DFT-PBEsol gives InN6Sc5 [P2/m, no. 10] a unit-cell parameter a of 5.517 Å, a unit cell dimension b of 3.190 Å, a lattice constant c of 7.791 Å, a theoretical density of 5.130 g/cm3, an average nearest-neighbour interatomic distance of 2.227 Å and an angle between the a and c axes of the conventional cell of 90.30 degrees. PET-OMAD-S+D3(BJ) (machine-learned potential) gives Mg4SSe2Te [Pmm2] a Voigt–Reuss–Hill shear modulus of 12.38 GPa and a Young's modulus (Voigt–Reuss–Hill average) of 34.20 GPa. revPBE+D3(BJ) predicts that AuCuSb2 [P-3m1, no. 164] has a formation enthalpy of 0.03 eV/atom. DFT-r2SCAN gives C [Fd-3m] a calculated E_gap of 4.25 eV. In the lab, it shows a band gap of 5.33 eV (diamond). DFT-HSE06 predicts that an ultrathin sheet of S4Se2Sn2V has a calculated E_gap of 0.00 eV. SevenNet-0 (machine-learned potential) predicts that Ba8H2OP4 [I4/mmm, no. 139] has a V/N of 30.2 A^3/atom. HSEsol gives ordered W0.5Mo0.5O2 [P-6m2, no. 187] (+2% biaxial strain in the (0001) plane, other dimensions held) a calculated minimum vertical band gap of 1.966 eV. DFT-r2SCAN predicts that Fe11Ni [P-6m2, no. 187] has a calculated E_gap of 0.00 eV. SevenNet-0 (machine-learned potential) predicts that ordered HgS0.5Se0.5 [P3m1, no. 156] (remark: without LO-TO splitting) has a highest optical phonon frequency at Γ of 250 cm⁻¹. PBEsol+U gives O3PrV [Pm-3m, no. 221] (remark: doubtful: the cell isn't fully relaxed) a magnetic moment of 0.53 μB/atom. MACE-MPA-0 (machine-learned potential) predicts that Co2HfV2 [I4/mmm] has a c44 of 46.32 GPa, a ν_H of 0.385, a polycrystalline longitudinal elastic wave velocity v_l of 4.538 km s⁻¹, a speed of sound (shear waves, polycrystal) of 1.963 km s⁻¹ and a Debye characteristic temperature from elastic data of 271.6 K. DFT-PBEsol predicts that zirconium(IV) silicate [Cmmm, no. 65] (remark: without LO-TO splitting) has a highest optical phonon frequency at Γ of 835 cm⁻¹. In experiments on ZrSiO4 (zircon, tetragonal, I41/amd), the highest zone-centre phonon is 1008 cm⁻¹ (Raman spectroscopy). DFT-PBEsol gives palladium monosilicide [Pmmn, no. 59] a formation enthalpy of -0.59 eV/atom. Measurements on PdSi (Pnma) find a formation enthalpy of -57.7 kJ/mol (298 K). revPBE+D3(BJ) predicts that rutile GeO2 [P42/mnm] (at 5 GPa) has a V/N of 9.4 A^3/atom. When GeO2 (P42/mnm) at ambient pressure is measured, the volume is 9.26 Å³/atom (diffraction). PET-OMAD-S (machine-learned potential) gives hexagonal zinc monoselenide (+1.2% biaxial strain in the (10-10) plane) (remark: without LO-TO splitting) a highest optical phonon frequency at Γ of 206 cm⁻¹. Experiment gives unstrained ZnSe (zinc blende, F-43m) a highest zone-centre phonon of 205 cm⁻¹ (powder, 300 K, Raman scattering). AM05 predicts that elemental sulfur [Pm-3m, no. 221] (remark: doubtful) has a mean carrier speed at the Fermi energy of 15.29 10⁵ m/s.